DFT results

crystal & symmetry & functional & calculated VBM–CBM gap [eV] & experiment \\
\hline
Ca$_2$CuO$_3$ (dicalcium cuprate) & Immm & HSE06 & 3.35 & band gap 1.7 eV (electron spectroscopy) \\